formula  space group  theory  calculated E_gap [eV]  observed
Cu₆BrCl₅  P31m  PBE  0.55  -
ordered GaTe₀.₅Se₀.₅  P3m1  HSE06@PBE  0.77  GaTe0.5Se0.5 (alloy, monoclinic, C2/m): band gap = 1.8 eV (nanostructure, photoluminescence)